Computed values

gamma-Y₂Si₂O₇; vdW-DF-cx (remark: doubtful: it includes the strain energy of another functional's geometry); formation energy -3.36 eV per atom
Mn2IrO4 (Imma), Imma order with 62% unlike pairs; LDA (remark: not the ground state); density of states within about 0.4 eV of the Fermi level 0.635 states/eV per atom; spin polarisation near the Fermi level -31.97 %; largest spin moment on one atom 4.176 μB
TlMgSbBr6 (P-31m); SCAN+rVV10 (remark: doubtful: it relaxed to a cell whose proportions differ from the given one's by over 8%); electron effective mass 0.97 electron masses
Hf2S (P63/mmc), -0.8% uniaxial strain along [1-100]; r2SCAN; volume 19.3 Å³ per atom
orthorhombic FeMn₂Si₂ (Immm); r2SCAN; volume 12.6 Å³ per atom
CuMoO4 (Cmcm), +2.4% uniaxial strain along [100]; r2SCAN; volume 12.8 Å³ per atom; vs observed: unstrained CuMoO4 (P-1): volume = 12.68 Å³/atom (diffraction)
tetragonal MnAg₃ (P4/nmm); MS-B86bl; density of states within about 0.2 eV of the Fermi level 0.444 states/eV per atom; spin polarisation near the Fermi level -27.86 %; largest spin moment on one atom 3.700 μB
tetragonal MnCdAl₂ (I4/mmm), at the lattice parameters of MnGaAl₂; LDA; density of states within about 0.2 eV of the Fermi level 0.278 states/eV per atom; mean Fermi velocity 3.136 10⁵ m/s; spin polarisation near the Fermi level 37.60 %; largest spin moment on one atom 1.133 μB; magnetocrystalline anisotropy (positive for an easy axis) 0.015 meV/atom; magnetocrystalline anisotropy per volume (positive for an easy axis) 0.183 MJ/m³
tetragonal In₂GaAl₂Sb₅ (I4̄m2); PBEsol; formation energy -0.08 eV per atom
orthorhombic Mg₄Ce₂PtCu (Amm2); PBEsol; lattice constant a 8.157 Å; lattice constant b 4.256 Å; lattice constant c 9.990 Å; density 6.091 g/cm³; mean distance to the nearest neighbour 2.794 Å; shortest distance from Ce to its first shell of neighbours 2.895 Å
trigonal TiAg₄Cu₅ (P3m1), at the lattice parameters of CoAg₄Cu₅; PBEsol; calculated band gap 0.00 eV
monoclinic LaSc₆InN₈ (C2/m); PET-OMAD-S (machine-learned potential); volume 12.2 Å³ per atom
hexagonal MgPbSSe (P6̄m2); SCAN; volume 23.3 Å³ per atom
Sr3Cr2O8 (R-3m), -0.75% uniaxial strain along [0001]; PBEsol; magnetic moment 0.15 μB per atom; vs observed: unstrained Sr3Cr2O8 (monoclinic, orbitally ordered, C2/c): saturation moment per atom = 0.1515 μB (single crystal, in a saturating field, 1.5 K, pulsed high-field magnetisation)
trigonal Hf₂Nb₂CN (P3m1); r2SCAN; density 10.66 g/cm³; mean distance to the nearest neighbour 2.216 Å; lattice constant a 3.172 Å; lattice constant c 10.17 Å; mean distance from the Hf site to its 3 nearest neighbours 2.250 Å
Cs2SnBrCl3I2 (Cm); PBEsol; electron effective mass 0.36 electron masses
FeCo4Pt6Rh (Pmm2); PBEsol; formation energy -0.08 eV per atom
orthorhombic Zn₅HgSiO₈ (Immm); PBEsol; reflectance at 589 nm 18.38 %; refractive index at 589 nm 2.497; extinction coefficient at 589 nm 0.086; refractive index at 193 nm 2.181; extinction coefficient at 193 nm 0.905
orthorhombic MgSn₂HgSe₄ (Imma), Imma atomic arrangement with 62% mixed pairs; HSE06; calculated band gap 0.00 eV
tetragonal Ti₂Ir₂Co₂ZnAl (P4̄m2); MS0 (remark: doubtful: it includes the strain energy of another functional's geometry); formation energy -0.82 eV per atom
orthorhombic LaY₅IrSe₂ (Amm2); MACE-MPA-0 (machine-learned potential); lowest optical phonon at the zone centre (negative if imaginary) 46.32 cm⁻¹
Sc4SSe5 (C2/m), +2.4% uniaxial strain along [100]; N12; density of states within about 0.2 eV of the Fermi level 0.143 states/eV per atom
triclinic C₄H₁₂Br₆O₄Ta₂ (P1̄), -3% equibiaxial strain in (001); HSE06+D3; volume 14.6 Å³ per atom; vs observed: unstrained C4H12Br6O4Ta2 (P-1): volume = 14.38 Å³/atom (100 K, diffraction)
monoclinic AgAuCl₄ (C2/m), +4.5% strain along [001], no Poisson relaxation; MS1; calculated band gap 1.04 eV
monoclinic Na₃Mn₂AsO₆ (C2/m); SevenNet-0 (machine-learned potential); volume 11.6 Å³ per atom
orthorhombic CaIrPb₂ (Cmcm), -1% equibiaxial strain in (001); PBEsol; volume 23.6 Å³ per atom
orthorhombic BeSiSb₂ (Amm2); SevenNet-l3i5 (machine-learned potential); transverse speed of sound in a polycrystal 2.206 km/s; elastic Debye temperature 252.8 K
CoNi3 (P-6m2), +1.5% biaxial strain in the (0001) plane; PBEsol+SOC; magnetic moment 0.89 μB per atom; vs observed: unstrained CoNi3 (alloy, Fm-3m): saturation moment per atom = 0.9625 μB (magnetic induction)
monoclinic Hf₅MoC₄N₂ (C2/m); BEEF-vdW; formation energy -1.11 eV per atom
Ta5Sb (P2/m); r2SCAN; volume 18.4 Å³ per atom
monoclinic C₄H₁₆Cl₄FeN₂ (P2₁/c), at p = 0.5 GPa; rVV10 (remark: without LO-TO splitting); highest zone-center phonon 3245 cm⁻¹
tetragonal Co₄Pt₅Cu (P4/mmm); r2SCAN; magnetic moment 1.01 μB per atom